First-principles data

Cu2CoSnSe4 in C2 | DFT-PBEsol | cell volume per atom 22.2 Å^3/atom [experiment: Cu2CoSnSe4 (I-42m): volume = 22.72 Å³/atom (diffraction)]
tetragonal AgCuIn₂S₄ in I4̄ | DFT-PBE | cell volume per atom 23.5 Å^3/atom
orthorhombic MnPtTe₂ in Pmma | DFT-HSE06 | computed bandgap 0.00 eV
trigonal ScAlAs₂ in P3m1, on the lattice of GaAlAs2 | WC | computed bandgap 1.42 eV
cubic aluminum fluoride | DFT-PBE | electron band mass 0.54 mₑ
rock-salt CdS in Fm-3m | DFT-PBEsol | longitudinal wave speed c_L in a polycrystal 4.716 km s⁻¹ | transverse wave speed c_T in a polycrystalline solid 2.501 km s⁻¹ | elastic Debye temperature θ_D 307.9 K [experiment: CdS (P63mc): longitudinal speed of sound = 4.25 km/s (single crystal, low temperature, resonant Brillouin scattering), transverse speed of sound = 1.76 km/s; CdS (wurtzite, P63mc): Debye temperature = 220 K]
cubic MgCdIn₄O₈ in F4̄3m | DFT-PBEsol | formation energy -1.74 eV atom⁻¹
orthorhombic YSc₃AlInAs₆ in Pmm2 | SevenNet-l3i5 (machine-learned potential) | cell volume per atom 21.8 Å^3/atom
tetragonal Fe₄SbAs in P4mm, -3.6% biaxial strain in the (110) plane | DFT-PBEsol | cell volume per atom 13.3 Å^3/atom
monoclinic GeSi₅N₈ in Pm | DFT (LDA) | min. N–1NN distance 1.713 angstrom | maximum first-shell N–neighbour separation r_max 1.824 angstrom
monoclinic Ti₃Te₄ in C2/m, -1% biaxial strain in the (001) plane | DFT-PBE | average DOS within approximately ±0.2 eV of the Fermi level 0.876 states/eV per atom | ΔE vs. the undeformed cell 1.854 meV atom⁻¹ | average of the two in-plane principal stresses (tension taken as positive) -1.238 GPa
monoclinic Rb₂O₆IBr in Cm | DFT-PBEsol | static ε_r 7.5
alpha-PbO2-type silica | DFT-PBEsol | cell volume per atom 7.7 Å^3/atom [experiment: SiO2 (P3221): volume = 12.55 Å³/atom (diffraction)]
HfTiO4 in P-4m2 | vdW-DF (remark: doubtful: it includes the strain energy of another functional's geometry) | formation energy -3.42 eV atom⁻¹ [experiment: HfTiO4 (orthorhombic alpha-PbO2 type, disordered, Pbcn): formation enthalpy = -2034 kJ/mol (powder, 298 K, oxide-melt solution calorimetry with tabulated oxide enthalpies)]
orthorhombic MgPbS₂ in Pmmn, +1% uniaxial strain along [100] | GLLB-SC | computed minimum direct band gap 2.607 eV
V2RhPd2Sn in P-3m1 | DFT-PBE | magnetic moment per atom 0.69 Bohr magnetons per atom
tetragonal In₄Ga₃AlN₈ in P4̄, +3% biaxial strain in the (001) plane | GFN1-xTB (tight binding) | cell volume per atom 15.1 Å^3/atom
orthorhombic Sn₂SSe in Pmm2, +1.5% uniaxial strain along [001] | DFT-PBE | a-axis lattice constant 4.168 angstrom | unit-cell edge length b 5.965 angstrom | c lattice constant 4.362 angstrom | mass density 5.335 g/cm3 | nearest-neighbor distance averaged over all atoms 2.837 angstrom | min. Sn–1NN distance 2.763 angstrom
cubic Li₆HgCl₈ in Fm3̄m | DFT (LDA) | computed bandgap 2.21 eV
hexagonal Li3P in P63/mmc | DFT-PBEsol | second-order elastic constant C33 105.4 GPa | second-order elastic constant C44 24.93 GPa
tetragonal SnSiC₂ in P4̄m2 | DFT (LDA) | formation energy 0.34 eV atom⁻¹
monoclinic NbTi₅O₁₂ in C2/m, -1.6% biaxial strain in the (001) plane | DFT-PBEsol | cell volume per atom 10.4 Å^3/atom
orthorhombic BaTiTe₂H₂ in Pmm2, +2.25% biaxial strain in the (100) plane | SevenNet-0 (machine-learned potential) | cell volume per atom 21.1 Å^3/atom
rhombohedral Ga₂TeSe in R3m, -1.5% biaxial strain in the (0001) plane, other dimensions held | PBE+D3(BJ) | lowest zone-centre optic mode frequency (negative when imaginary) 49.47 cm-1
α-germanium telluride in R3m, +1.5% biaxial strain in the (0001) plane | DFT-PBEsol (remark: doubtful) | hole conductivity effective mass (directional harmonic mean) 0.151 mₑ [experiment: GeTe (R3m): hole mass = 0.3 m_e (2e+20 carriers per cm³, density-of-states)]
MgTe in P63mc, at 1.5 GPa | DFT-PBE | volume change -3.954 %
monoclinic CoPt₃Ge₄ in Pm, +1.5% biaxial strain in the (001) plane | DFT-r2SCAN | cell volume per atom 15.7 Å^3/atom
monoclinic Co₂SSb₂O in Pm | DFT-PBEsol (remark: doubtful) | average DOS within approximately ±0.2 eV of the Fermi level 0.243 states/eV per atom
monoclinic GeSi₂N₄ in Pm | DFT-PBE | electron band mass 0.40 mₑ
AgMo3 in P4/mmm | EAM (force field) (remark: doubtful: it relaxed to a cell whose proportions differ from the given one's by over 8%) | cell volume per atom 16.2 Å^3/atom
AlSb in F-43m, -3.6% biaxial strain in the (001) plane, other dimensions held | PET-MAD-S 1.6+D3(BJ) (machine-learned potential) | lowest zone-centre optic mode frequency (negative when imaginary) 336.9 cm-1
VCr2Sn in Fm-3m | DFT (LDA) (remark: doubtful) | cell volume per atom 13.7 Å^3/atom